Simulation summary

## Mg2BiCl in R3m
PBE+D3(BJ) results
frequency of the lowest Γ-point optical mode (negative values denote imaginary frequencies): 75.01 cm-1

## ordered Cd0.5Hg0.5Te in P-4m2, +2% equibiaxial strain in (100), other strain components zero
Stillinger-Weber (force field) results
ΔE vs. the undeformed cell: 7.979 meV per atom
average of the two in-plane principal stresses (tension taken as positive): 1.824 GPa

## rhombohedral CsGeCl3, -1.5% isotropic strain within the (0001) plane
SevenNet-l3i5 (machine-learned potential) results
ΔE vs. the undeformed cell: 0.820 meV per atom
average of the two in-plane principal stresses (tension taken as positive): -0.257 GPa

## ordered Ga0.25Al0.75Se in I-42m
DFT (PBEsol) results
DOS within ~0.2 eV of E_F: 0.090 states/eV per atom

## VZrS2Te2 in P-6m2
optB88-vdW results
average volume per atom: 23.1 A^3/atom

## SiO2 in P6222
CHGNet 0.3.0 (machine-learned potential) results
remark: without LO-TO splitting
maximum zone-center phonon frequency (no LO-TO splitting): 1136 cm-1
measured: SiO2 (rutile (stishovite), P42/mnm): highest zone-centre phonon 967 cm⁻¹ (Raman scattering)

## ordered W0.25Mo0.75S2 in Pmm2
PET-OMat-S+D3(BJ) (machine-learned potential) results
remark: without LO-TO splitting
maximum zone-center phonon frequency (no LO-TO splitting): 461 cm-1

## LiGaSiO4 in I212121, at p = 3 GPa
r2SCAN meta-GGA results
electron effective mass: 0.44 m₀

## Zn2CdO3 in Cmc21, +1% biaxial strain in the (001) plane
PET-OMat-S+D3(BJ) (machine-learned potential) results
frequency of the lowest Γ-point optical mode (negative values denote imaginary frequencies): 74.66 cm-1

## perovskite YCrO3
PET-OMat-S (machine-learned potential) results
remark: not the ground state
average volume per atom: 11.4 A^3/atom

## ordered Hf0.5Ti0.5S2 in Pmmn
DFT (PBEsol) results
formation enthalpy: -1.35 eV per atom

## ScTlSe2 in R-3m
DFT (PBEsol) results
calculated direct gap E_g,dir: 0.925 eV

## ordered InAs0.5P0.5 in P-4m2
DFT (PBE) results
average volume per atom: 28.0 A^3/atom

## Ge2Ga2Te5 in P-3m1
PET-OMat-S (machine-learned potential) results
average volume per atom: 28.3 A^3/atom

## SnGe4S3Te2 in R3m
rev-vdW-DF2 results
formation enthalpy: -0.27 eV per atom

## YAgSTe in Pmm2
GW (G0W0 from PBEsol) results
calculated band-gap energy: 0.88 eV

## WMo2N3 in P63/mmc
r2SCAN meta-GGA results
remark: doubtful: it includes the strain energy of another functional's geometry
energy relative to the P-3m1 ordering: -0.239 meV per atom

## Ta4C5 in I4/m, +1% isotropic strain within the (001) plane
DFT (PBE) results
DOS within ~0.2 eV of E_F: 0.367 states/eV per atom
ΔE vs. the undeformed cell: 3.724 meV per atom
average of the two in-plane principal stresses (tension taken as positive): 4.793 GPa

## FeCo2 in C2/m
DFT (PBEsol) results
unit-cell parameter a: 10.83 Å
b-axis lattice constant: 2.468 Å
c lattice constant: 4.927 Å
crystal density: 9.007 g cm⁻³
mean distance to the closest neighbouring atom: 2.432 Å
∠(a, c) of the conventional cell: 103.4 deg

## ScBi2AlO6 in R3
HSE03 results
calculated band-gap energy: 2.55 eV

## Y3AlN4 in P-43m
DFT (PBEsol) results
formation enthalpy: -1.37 eV per atom

## Li2NbSbO6 in R3, at the lattice parameters of Li2NbBiO6
DFT (PBE) results
remark: doubtful
electron effective mass: 0.81 m₀

## WO2 in R3m
rev-vdW-DF2 results
average volume per atom: 11.6 A^3/atom
measured: WO2 (P21/c): volume 11.09 Å³/atom (diffraction)

## NbGe2 in Fddd, at the lattice parameters of NbSi2
DFT (PBE) results
calculated band-gap energy: 0.00 eV
measured: unstrained NbGe2 (P6222): band gap 0 eV (a metal, no gap)